Within MS-PBEl, Pd on the Ir site in L12 TaIr3 (substituted fraction x = 1/24) is found to have a density of states within about 0.4 eV of the Fermi level of 0.379 states/eV per atom.

Within rVV10, Al substituting for In (3-fold site) in In3Se4 in R-3m (1 in 12) is found to have a density of states within about 0.4 eV of the Fermi level of 0.201 states/eV per atom.

Within DFT (PBEsol), Ru on the Fe site (next to 5 Co and 3 Fe) in rhombohedral Fe5Co3 in R-3m (substituted fraction x = 1/20) is found to have a density of states within about 0.4 eV of the Fermi level of 0.745 states/eV per atom, a spin polarisation near the Fermi level of -33.36 %, a net spin moment of the cell of 71.72 μB and a largest spin moment on one atom of 2.761 μB.

Fe3Si in Fm-3m was studied in r2SCAN+rVV10, where its density of states within about 0.4 eV of the Fermi level equals 0.724 states/eV per atom, its spin polarisation near the Fermi level equals -40.31 % and its largest spin moment on one atom equals 2.650 μB. In experiments on it, the ordered moment is 1.2 μB (for Fe).

The neutral Ga self-interstitial in trigonal Sr2Au3Ga6 in P31m (supercell of 33 atoms) was studied in HISS, where its density of states within about 0.4 eV of the Fermi level equals 0.306 states/eV per atom.

Within DFT (r2SCAN), Hf4Ta3C7 in C2/m is found to have a density of states within about 0.4 eV of the Fermi level of 0.230 states/eV per atom.

A neutral missing Se atom (site 4 of 4) in trigonal PtSeTe in P3m1 (supercell of 36 atoms) was studied in r2SCAN+rVV10, where its density of states within about 0.4 eV of the Fermi level equals 0.351 states/eV per atom.

Pb on the Ga site in cubic UGa3 in Pm-3m (substituted fraction x = 1/24) was studied in DFT (r2SCAN), where its density of states within about 0.4 eV of the Fermi level equals 0.472 states/eV per atom, its net spin moment of the cell equals 0.000 μB and its largest spin moment on one atom equals 2.327 μB.

Within DFT (r2SCAN), orthorhombic Y3ScSb3Te in Amm2 is found to have a density of states within about 0.4 eV of the Fermi level of 0.303 states/eV per atom and an energy of mixing from Sc4Sb3Te and Y4Sb3Te in the Cmmm structure of 12.45 meV/atom.

Hg on the In site (next to 4 Hf, 4 In and 4 Mg) in tetragonal MgHf2In3 in P4/mmm (with 3.7% mercury) was studied in DFT (r2SCAN), where its density of states within about 0.4 eV of the Fermi level equals 0.474 states/eV per atom.

Within mBEEF, hexagonal Ca2TiIr3 in P6_3/mmc is found to have a density of states within about 0.4 eV of the Fermi level of 0.675 states/eV per atom.

Within MVS, Mo on the Sb site (site 2 of 2) in tetragonal La8Sb5Te in I-4 (substituted fraction x = 1/10) is found to have a density of states within about 0.4 eV of the Fermi level of 0.821 states/eV per atom.

Within DFT (PBEsol), Si on the Ge site in orthorhombic TiCoGe in Pnma (substituted fraction x = 1/8) is found to have a density of states within about 0.4 eV of the Fermi level of 0.768 states/eV per atom.

P on the C site (next to 3 Hf, 1 Nb and 2 Ta) in monoclinic Hf3Ta4NbC8 in P2/m (substituted fraction x = 1/16) was studied in DFT (r2SCAN), where its density of states within about 0.4 eV of the Fermi level equals 0.277 states/eV per atom.

orthorhombic Pt4LiCu11 in Pmmm (intermediate pair configuration) was studied in HISS, where its density of states within about 0.4 eV of the Fermi level equals 0.220 states/eV per atom.

A neutral Ar interstitial in Y2Pd5Si2 in P4/mmm (36-atom cell) was studied in r2SCAN+SOC, where its density of states within about 0.4 eV of the Fermi level equals 0.312 states/eV per atom.

Within r2SCAN+rVV10, Pt2In3 in P-3m1 is found to have a density of states within about 0.4 eV of the Fermi level of 0.221 states/eV per atom.

Within DFT (r2SCAN), Cd on the Sn site in tetragonal PdAuSn4 in P4/mmm (with 12.5% cadmium) is found to have a density of states within about 0.4 eV of the Fermi level of 0.366 states/eV per atom.

Fe on the Ti site in 1T-titanium(IV) selenide (substituted fraction x = 1/9) was studied in N12, where its density of states within about 0.4 eV of the Fermi level equals 0.441 states/eV per atom, its spin polarisation near the Fermi level equals -20.00 %, its net spin moment of the cell equals 1.136 μB and its largest spin moment on one atom equals 1.210 μB.

Within hybrid DFT (HSE06), Si on the Al site in AuCu3-type uranium trialuminide (substituted fraction x = 1/24) (remark: not the ground state) is found to have a density of states within about 0.4 eV of the Fermi level of 0.389 states/eV per atom, a spin polarisation near the Fermi level of 12.92 % and a largest spin moment on one atom of 2.402 μB.

Li on the Au site in orthorhombic Ba5Au2Ga in Fmmm (substituted fraction x = 1/8) was studied in DFT (PBEsol), where its density of states within about 0.4 eV of the Fermi level equals 1.050 states/eV per atom.

Within r2SCAN+SOC, YZnGa in P63mc is found to have a density of states within about 0.4 eV of the Fermi level of 0.196 states/eV per atom.

Within WC, a neutral missing P atom in tetragonal AuGeP2 in I-42d (supercell of 32 atoms) is found to have a density of states within about 0.4 eV of the Fermi level of 0.419 states/eV per atom.

Within DFT (PBEsol), tetragonal Rh4Co in I4/mmm is found to have a density of states within about 0.4 eV of the Fermi level of 1.382 states/eV per atom, a spin polarisation near the Fermi level of -3.81 % and a largest spin moment on one atom of 1.542 μB.

orthorhombic TiNb5Ge2 in Amm2 was studied in DFT (r2SCAN), where its density of states within about 0.4 eV of the Fermi level equals 0.699 states/eV per atom and its energy of mixing from Ti3Ge and Nb3Ge in the Cmcm structure equals 28.93 meV/atom.

Within optB86b-vdW, a neutral missing Ru atom in rhombohedral La2Ru3Fe in R-3m (supercell of 24 atoms) is found to have a density of states within about 0.4 eV of the Fermi level of 1.148 states/eV per atom, a spin polarisation near the Fermi level of -20.45 %, a net spin moment of the cell of 9.494 μB and a largest spin moment on one atom of 2.284 μB.

Within mBEEF, hexagonal Ti7Co3 in P6_3mc is found to have a density of states within about 0.4 eV of the Fermi level of 1.193 states/eV per atom.

trigonal ordered Hf0.5Zr0.5Se1.25Te0.75 in P3m1 was studied in rMS-RPBEl, where its density of states within about 0.4 eV of the Fermi level equals 0.227 states/eV per atom.

Within DFT (PBEsol), N on the O site (1-fold site) in tetragonal perovskite PbVO3 (with 4.17% nitrogen) is found to have a density of states within about 0.4 eV of the Fermi level of 0.395 states/eV per atom, a spin polarisation near the Fermi level of 87.37 %, a net spin moment of the cell of 6.998 μB and a largest spin moment on one atom of 0.944 μB.

Tl on the In site (site 1 of 2) in tetragonal Ti2In5 in P4/mbm (substituted fraction x = 1/20) was studied in DFT (r2SCAN), where its density of states within about 0.4 eV of the Fermi level equals 0.632 states/eV per atom.

Within DFT (PBEsol), monoclinic Pt3Cu17AuZn3 in C2 is found to have a density of states within about 0.4 eV of the Fermi level of 0.346 states/eV per atom.

Within OFR2, the neutral Ni self-interstitial in trigonal Ni2AuInSb in P3m1 (supercell of 45 atoms) is found to have a density of states within about 0.4 eV of the Fermi level of 0.455 states/eV per atom.